| crystal | space group | system | expt. | method | remark | result |
|---|---|---|---|---|---|---|
| C5H4N2Se2 | P2_1/m | - | - | v2-sregTM | - | calculated band gap Eg 0.00 eV |
| WRu2Al6 | Fmmm | - | - | optB88-vdW | - | density of states within about 0.2 eV of the Fermi energy 0.724 states/eV per atom |
| Sc4RhCo2Hg | R-3m | +2.4% biaxial strain parallel to (0001) | - | MACE-MPA-0 (machine-learned potential) | - | energy relative to the unstrained structure 8.903 meV per atom; average of the two in-plane principal stresses (tension taken as positive) 3.442 GPa |
| Cr2Pt3 | I4/mmm | - | - | MS0 | doubtful | mean atomic volume 14.1 A^3/atom |
| CoAgNi5 | R3m | with the lattice vectors of CoAgCu5 | - | PBEsol | - | net spin moment 0.68 μB per atom |
| diindium tritelluride (In2Te3) | Cmc2_1 | -0.5% biaxial strain parallel to (001) | unstrained In2Te3 (F-43m): volume = 35.18 Å³/atom (diffraction) | HSE06+D3 | - | mean atomic volume 33.8 A^3/atom |
| SrNb2Se6 | P-31m | - | - | PBEsol | doubtful: the gap is so narrow that the bands may be inverted | harmonic average of the effective mass of holes over crystal directions 0.201 mₑ |
| ordered Ga0.6Al0.4P0.8As0.2 | R3m | - | - | SevenNet-0 (machine-learned potential) | - | second-order elastic constant C44 27.11 GPa; Poisson's ratio (Voigt–Reuss–Hill average) 0.322; empirical Vickers hardness estimate 4.583 GPa; aggregate compressional wave velocity VP 5.668 km s⁻¹; transverse sound velocity vt of the polycrystalline aggregate 2.905 km s⁻¹; θD^el 349.3 K |
| Cd3Zn2Se3Te2 | Cm | - | - | PET-OMat-S (machine-learned potential) | - | GH 18.03 GPa; E_VRH 47.44 GPa; Poisson's ratio (Voigt–Reuss–Hill average) 0.315; aggregate compressional wave velocity VP 3.527 km s⁻¹; transverse sound velocity vt of the polycrystalline aggregate 1.831 km s⁻¹; θD^el 197.1 K |
| HfScIr2 | Pm-3m | - | - | PBEsol | - | mean atomic volume 16.8 A^3/atom |
| C6H10Cl4N4Pt | P-1 | 1.5 GPa | - | LDA | - | calculated band gap Eg 2.11 eV |
| MgGa2SiAs4 | Ama2 | - | - | GW (G₀W₀@r2SCAN) | - | calculated band gap Eg 0.92 eV |
| Ag10AlCd | C2/m | -0.75% biaxial strain parallel to (010) | - | r²SCAN | - | calculated band gap Eg 0.00 eV |
| Mo3PtB4 | Pmmm | +1.5% uniaxial strain along [100] | - | r²SCAN | - | cell length a 3.114 Å; b 3.185 Å; lattice parameter c 8.439 Å; density 10.44 g/cm3; mean nearest-neighbour (NN) spacing 2.069 Å; distance from platinum to the closest atom in its first coordination shell 2.344 Å |
| CoPd3In2 | Cm | with the lattice vectors of CoCu3In2 | - | HSE06 | - | net spin moment 0.31 μB per atom |
| Ca4Ga3Ge | Pmm2 | - | - | PBEsol | - | mean atomic volume 25.2 A^3/atom |
| HfSnPt3Se10 | P3m1 | - | - | optB88-vdW | doubtful: it includes the strain energy of another functional's geometry | heat of formation -0.56 eV atom⁻¹ |
| InGa2TeSe2 | - | sheet, +3% uniaxial strain in its plane, at right angles to a shortest lattice vector | - | PBEsol | - | harmonic average of the effective mass of holes over crystal directions 0.221 mₑ; energy relative to the unstrained structure 4.889 meV per atom; σ2D (uniaxial, tensile positive) 1.618 N/m |
| LaBi | P4/mmm | - | - | PBEsol | doubtful | density of states within about 0.2 eV of the Fermi energy 0.485 states/eV per atom; average Fermi velocity 3.600 10⁵ m/s |
| rock salt neptunium monosulfide | - | +2.4% biaxial strain parallel to (001) | - | HSE12s | doubtful: the cells may be in different spin or electronic states, so their differences needn't come from the stated change | net spin moment 2.18 μB per atom |
| RbYIn2Br6 | R3 | +1.6% biaxial strain parallel to (10-10) | - | HSE06 | - | lattice parameter c 21.46 Å; density 3.539 g/cm3; mean nearest-neighbour (NN) spacing 2.951 Å; distance from indium to the closest atom in its first coordination shell 3.206 Å; d_max from In to its first coordination shell 3.566 Å |
| KNp2Te6 | Immm | +3% biaxial strain parallel to (001) | - | r2SCAN+SOC | doubtful: the k-mesh, or the interpolation on it, may be too coarse | largest local magnetic moment (spin contribution) 3.356 Bohr magnetons |
| magnesium sulphide (MgS) | Cmcm | - | - | mBJ | - | electron band mass 0.58 mₑ |
| α-CF4 | C2/c | - | volume = 13.32 Å³/atom (diffraction) | HSE06+D3 | - | mean atomic volume 13.4 A^3/atom |
| 1T-Gd2CCl2 | - | - | - | TASK | doubtful | harmonic average of the effective mass of holes over crystal directions 1.223 mₑ |
| Gd2AgZn | P4/mmm | - | - | PBEsol | - | cell length a 3.586 Å; lattice parameter c 7.079 Å; density 8.899 g/cm3; mean nearest-neighbour (NN) spacing 3.077 Å; distance from zinc to the closest atom in its first coordination shell 3.061 Å; d_max from Zn to its first coordination shell 3.061 Å |
| Ir5Pt3 | I-4m2 | - | - | MACE-MPA-0 (machine-learned potential) | - | second-order elastic constant C44 165.3 GPa; Poisson's ratio (Voigt–Reuss–Hill average) 0.314; aggregate compressional wave velocity VP 4.997 km s⁻¹; transverse sound velocity vt of the polycrystalline aggregate 2.600 km s⁻¹; θD^el 353.5 K |
| YSn2 | Cmcm | +2.4% biaxial strain parallel to (001) | - | LDA | - | density of states within about 0.2 eV of the Fermi energy 0.461 states/eV per atom; energy relative to the unstrained structure 10.05 meV per atom; average of the two in-plane principal stresses (tension taken as positive) 2.553 GPa |
| C6H18Cr2N12 | R-3 | +0.8% [1-100] uniaxial strain | - | r2SCAN+rVV10 | - | electron band mass 3.80 mₑ |
| LiGaMn2O6 | R3 | ↑↓↑↓ spin stacking of (0001) planes | - | HSE06 | - | calculated band gap Eg 2.83 eV |
| CsRbPtCl4Br2 | I-4m2 | - | - | HSE06 | doubtful | harmonic average of the effective mass of holes over crystal directions 1.748 mₑ |
| Rb2KCu3Sb2 | R-3m | - | - | PBEsol | - | mean atomic volume 29.4 A^3/atom |